First-principles data

With r²SCAN, we obtain for a gallium-for-lead substitution (Ga_Pb) in CsKMgPb [Pm] (1 out of 12) a lattice constant a of 7.354 Å, a lattice constant b of 6.787 Å, a lattice constant c of 7.404 Å, a mean distance from the doped site to its 2 nearest neighbours of 2.713 Å and a change in volume per atom of -0.543 %. Calculations on PtSn2 [P21/c] with r²SCAN yield a lattice constant a of 6.918 Å, a lattice constant b of 6.610 Å, a lattice constant c of 6.905 Å, a density of 10.28 g/cm³, a mean distance to the nearest neighbour of 2.671 Å and a β of the conventional cell of 117.8 °. With r²SCAN, we obtain for Mg substituting for Mn in MnPt7 [I4/mmm] (1 in 4) a lattice constant a of 5.558 Å, a lattice constant c of 7.860 Å, a mean distance from the doped site to its 12 nearest neighbours of 2.785 Å and a change in volume per atom of 0.098 %. Calculations on a sheet of As4S3Te3 with GGA-PBEsol yield a lattice constant a of 3.776 Å, a lattice constant b of 6.686 Å and a height between the outermost atoms of 6.739 Å. With GGA-PBEsol, we obtain for a rubidium-for-barium substitution (Rb_Ba) in BaNiO3 [P63mc] (1 out of 6) a lattice constant a of 5.612 Å, a lattice constant c of 4.792 Å, a mean distance from the doped site to its 18 nearest neighbours of 3.126 Å and a change in volume per atom of 0.913 %. With r²SCAN, we obtain for alpha-ZrSi a lattice constant a of 7.004 Å, a lattice constant b of 3.796 Å, a lattice constant c of 5.313 Å, a density of 5.609 g/cm³, a mean distance to the nearest neighbour of 2.601 Å and a mean distance from Zr to its 7 nearest neighbours of 2.789 Å. Experimentally, it has a = 6.968, b = 3.778, c = 5.291 Å (diffraction, on the paper's own axes) and a density of 5.69 g/cm³ (B27, calculated from X-ray cell). Calculations on HgTe [F-43m] with r²SCAN yield a lattice constant a of 6.579 Å. Measurements on HgTe (F-43m) find a = 6.461 Å (zinc-blende). With r²SCAN, we obtain for a silicon-for-arsenic substitution (Si_As) (site 3 of 3) in Al5BN3As3 [P3m1] (1 out of 12) a lattice constant a of 3.399 Å, a lattice constant c of 17.46 Å, a mean distance from the doped site to its 4 nearest neighbours of 2.333 Å and a change in volume per atom of -0.625 %.